First-principles data

compound & space group & system & theory & remark & result & measured \\
\hline
Sr$_2$CdO$_3$ & No. 71 & - & DFT (PBEsol) & - & bulk modulus 104 GPa & - \\
Pb$_2$AsI & No. 166 & - & DFT (PBEsol) & - & mean atomic volume 32 Å^3/atom & - \\
PtPdSn$_4$ & No. 123 & - & AM05 & - & mean atomic volume 22 Å^3/atom & - \\
LiSnNO & No. 160 & - & SevenNet-l3i5 (machine-learned potential) & - & mean atomic volume 14 Å^3/atom & - \\
MgSc$_2$Pd$_3$ & No. 123 & ε_[110] = +1.2%, uniaxial & PET-OMat-S (machine-learned potential) & without LO-TO splitting & highest Γ-point phonon frequency 269 cm-1 & - \\
Hf$_4$GaSnN$_2$ & No. 187 & - & WC & - & electronic DOS in a window of about ±0.2 eV centered on the Fermi energy 0.398 states/eV per atom & - \\
ZnPbP2 & I-42d & +3% biaxial strain in the (001) plane & DFT (LDA) & - & frequency of the lowest Γ-point optical mode (negative values denote imaginary frequencies) 67.01 cm-1 & - \\
ZrHfRu & No. 107 & - & DFT (r2SCAN) & - & computed electronic band gap 0.0 eV & - \\
HfNbCS & P-6m2 & - & DFT (PBEsol) & - & ρ(300 K) 27 uOhm cm & - \\
ZnZrO3 & R3c & - & DFT (PBEsol) & - & computed electronic band gap 3.7 eV & - \\
Cd2AlBiO6 & R3 & - & MS1 & - & computed smallest direct gap 0.880 eV & - \\
InGa2Al2As5 & R3m & - & optB86b-vdW & - & computed electronic band gap 0.3 eV & - \\
Ga$_4$CO$_4$ & No. 82 & ε_[110] = +0.5%, uniaxial & DFT (r2SCAN) & - & cell parameter along the c axis 4.634 angstrom; calculated density 5.063 g/cm³; mean NN distance 1.884 angstrom; shortest O nearest-neighbour distance 1.878 angstrom; maximum distance from O to its first-shell neighbors 1.921 angstrom; avg. transverse strain ε$_T$ -0.150 % & - \\
NbV2 & Fd-3m & - & hybrid DFT (HSE06) & - & mean atomic volume 15 Å^3/atom & - \\
ZrMoN & No. 157 & - & DFT (PBEsol) & - & mean atomic volume 13 Å^3/atom & - \\
Au$_4$Ca$_4$Bi$_3$Sb & No. 215 & - & DFT (PBEsol) & - & computed electronic band gap 0.0 eV & - \\
Nb$_4$WC$_2$N$_3$ & No. 187 & - & DFT (r2SCAN) & - & ρ(300 K) 30 uOhm cm & - \\
CsCuSe & No. 63 & ε_[100] = -2.4%, uniaxial & hybrid DFT (HSE06) & - & frequency of the lowest Γ-point optical mode (negative values denote imaginary frequencies) 24.00 cm-1 & - \\
3R-silver aluminate & - & pressure: 1.5 GPa & DFT (PBEsol) & without LO-TO splitting & highest Γ-point phonon frequency 702 cm-1 & AgAlO2 (3-layer polytype, R-3m) at ambient pressure: highest zone-centre phonon 711 cm⁻¹ (powder, Raman) \\
ordered Sn$_{0.5}$Ge$_{2.5}$N$_4$ & No. 216 & ε$_{biax}$ = +0.8% in the (001) plane & DFT (r2SCAN) & without LO-TO splitting & highest Γ-point phonon frequency 901 cm-1 & - \\
Ba$_2$MgInAu$_4$Zn$_4$ & No. 12 & - & HISS & - & mean atomic volume 23 Å^3/atom & - \\
CoMnO$_3$ & No. 146 & using the CoNbO$_3$ cell parameters & rVV10+U & - & maximum spin magnetic moment on a single atom 3.309 Bohr magnetons & - \\
MgScHf & No. 156 & - & HSE12 & without LO-TO splitting & highest Γ-point phonon frequency 233 cm-1 & - \\
VAu$_4$ & No. 139 & ε$_{biax}$ = -3% in the (001) plane & DFT (PBEsol) & - & electronic DOS in a window of about ±0.2 eV centered on the Fermi energy 0.568 states/eV per atom; average in-plane stress (σ$_{xx}$ + σ$_{yy}$)/2 (tensile > 0) -4.811 GPa & - \\